trigonal K3TlTe2O6 (space group P-3, #147) | r²SCAN | formation energy from the elements -1.5 eV per atom
tetragonal TaFeO4(110) (space group I4_1md, #109) | r²SCAN (remark: on (110), next to O and Ta) | r2SCAN E_act for H2_ads dissociation 0.87 eV | E_a(H2(g) dissociative adsorption, r2SCAN) 0.68 eV | r2SCAN saddle-point energy for H2 dissociation 0.68 eV
orthorhombic HfSr2S4 (space group Pbca, #61), spin-unpolarized | r2SCAN+rVV10 | volume 26 Å³ per atom
gamma-orthorhombic B | HSE | theoretical min. direct gap 2.39 eV; vs experiment: band gap = 2.1 eV (γ (orthorhombic))
triclinic Ba3Sb2O6 (space group P-1, #2), start: r²SCAN | G₀W₀@r2SCAN | smallest vertical quasi-particle gap at the G₀W₀ level with an r²SCAN reference 4.86 eV | direct QP gap minus fundamental QP gap (G_0W_0 from r2SCAN) 0.06 eV
monoclinic Al5Cu4Ni (space group C2/m, #12) | r²SCAN | shear modulus 78 GPa | E-modulus 196 GPa
tetragonal HgAg2GeTe4 (space group I-42m, #121) | r2SCAN+rVV10 | formation energy from the elements -0.1 eV per atom
monoclinic IrBa8O2 (space group C2/m, #12) | r2SCAN, with faces that a learned potential relaxed and DFT didn't | E_form of a 5 nm particle from MLFF-relaxed slabs not re-relaxed in DFT -0.962 eV per atom
monoclinic Ti4ZrN (space group C2/c, #15), pH: 0 | a Pourbaix diagram (r2SCAN, with tabulated energies of ions and oxides) | thermodynamic driving force for aqueous decomposition at pH 0 and a potential of 0.3 V 4.39 eV per atom | mole fraction of constituent elements other than O and H leached or evolved as gas at 0.3 V, pH 0 83 % | Pilling–Bedworth ratio for the O-containing solids formed at pH 0 and 0.3 V 0.4
tetragonal Al2AuBaGe(001) (space group I4mm, #107), sites: 1 | RPA, on RPBE's structures | RPA adsorption energy of H -0.46 eV
trigonal ordered AlSe0.5S0.5 (space group P3m1, #156) | an optimally tuned hybrid (PBE-based) | tuned short-range Fock exchange fraction α 14.8 % | Wannier function spread (tuning orbital) 4.03 Å²
Cr4Al13Si4 (space group F-43m), compare: mixture | LDA | DFT-LDA atomic volume 14.74 Å³ per atom | formation energy in the local density approximation -0.207 eV per atom | highest LDA on-site magnetic moment 0.00 μB
orthorhombic ZnCa(010) (space group Cmcm, #63) | r²SCAN | non-dissociative CH4 adsorption energy with the r2SCAN functional -0.08 eV
cubic TiS2(311) (space group Fd-3m, #227) | r²SCAN | surface formation energy 0.6 J m-2
HoFe2Si2 (space group I4/mmm) | r²SCAN | mean E_vac for a set of vacancies 2.28 eV
orthorhombic ZnCa2N (space group Cmcm, #63) | r²SCAN | theoretical density 3.25 g/cc | decomposition energy (negative if stable) 62 meV/atom | energy of cohesion 3.27 eV per atom | DOS at E_F 0.35 per eV per atom